formula  symmetry  functional  V/N [Å3/atom]  measured
VZn  Cmme  r²SCAN  14  -
K2C2O4  Pbam  r²SCAN+rVV10  14  volume = 14.35 Å³/atom (diffraction)
InSe2Y  R-3m  r²SCAN+rVV10  28  -
BiMgO6VZn  P21/m  r²SCAN  13  -